Simulation summary

## YSc2In2N5 in R-3m, rhombohedral
GGA-PBE results
me*: 0.35 m_e

## wurtzite CdSe in P6_3mc, hexagonal, uniaxially strained by +3% along [0001]
r²SCAN results
energy difference ΔE with respect to the unstrained lattice: 4.787 meV/atom
σ_uniaxial (tensile > 0): 1.817 GPa

## SrPbSn2O6 in Pmm2, orthorhombic
MACE-MPA-0 (machine-learned potential) results
lowest ω_opt(Γ) (< 0 if imaginary): 51.21 cm-1

## Cu3Au-type Pt3Mn, (110)-layered antiferromagnetic order
GGA-PBE results
net magnetization: 0.00 μB per atom
observed: Pt3Mn (Cu3Au type, Pm-3m): saturation moment per atom = 1.03 μB (77 K)

## W3TaS6Se2 in Imm2
r2SCAN+rVV10 results
remark: doubtful: it includes the strain energy of another functional's geometry
ΔHf: -0.94 eV per atom

## Zr2HfTaGe4 in Pmmm, +0.5% biaxial strain in the (010) plane
GGA-PBE results
longest center-to-vertex distance in the Zr coordination polyhedron: 2.758 angstrom
strain perpendicular to the (010) plane: -0.403 %

## MnBi2Te4, sheet
SCAN results
valence band maximum below the vacuum level: 4.99 eV

## WMo5 in C2/m, monoclinic, +3% biaxial strain parallel to (100), zero out-of-plane strain
EAM (force field) results
energy difference ΔE with respect to the unstrained lattice: 53.56 meV/atom
average in-plane normal stress (+ tensile, − compressive): 16.93 GPa

## L12 Pt3Sn in Pm-3m, at 8 GPa
GGA-PBEsol results
mean atomic volume: 15.7 A^3/atom
observed: Pt3Sn (Pm-3m) at ambient pressure: volume = 16.00 Å³/atom (diffraction)

## InScN2 in P-4m2
GW (G₀W₀@PBE) results
calculated band-gap energy: 2.09 eV

## MgSn2ZnO4 in P4mm, tetragonal
SevenNet-0+D3(BJ) (machine-learned potential) results
lowest ω_opt(Γ) (< 0 if imaginary): -30.65 cm-1

## NbP in I4_1md, tetragonal, +0.75% biaxial strain parallel to (001)
GGA-PBE results
energy difference ΔE with respect to the unstrained lattice: 1.906 meV/atom
average in-plane normal stress (+ tensile, − compressive): 2.321 GPa

## GaVGe2 in R3m, at 3 GPa
r2SCAN+rVV10 results
density of electronic states g(E) within roughly 0.2 eV on either side of the Fermi level: 0.658 states/eV per atom
⟨vF⟩: 4.491 10⁵ m/s

## LaCd4 in I4/mmm, tetragonal, [100], [001] shear strain component = +3.6%
DFT-LDA results
density of electronic states g(E) within roughly 0.2 eV on either side of the Fermi level: 0.730 states/eV per atom
energy difference ΔE with respect to the unstrained lattice: 2.758 meV/atom
τ_shear: 0.975 GPa

## ilmenite-type MnSnO3, uniaxially strained by +1.5% along [1-100]
GGA-PBEsol results
cell parameter a: 5.410 angstrom
c-axis lattice parameter: 14.37 angstrom
ρ: 6.130 g/cm^3
average nearest-neighbor distance ⟨dNN⟩: 2.061 angstrom
shortest Sn–neighbor distance in the first coordination shell: 2.049 angstrom
longest center-to-vertex distance in the Sn coordination polyhedron: 2.141 angstrom
observed: unstrained MnSnO3 (R-3): a = 5.359, c = 14.505 Å (diffraction)

## ordered Co2Si0.75Ge0.25 in Pm, monoclinic, +1% biaxial strain parallel to (001)
GGA-PBE results
calculated band-gap energy: 0.00 eV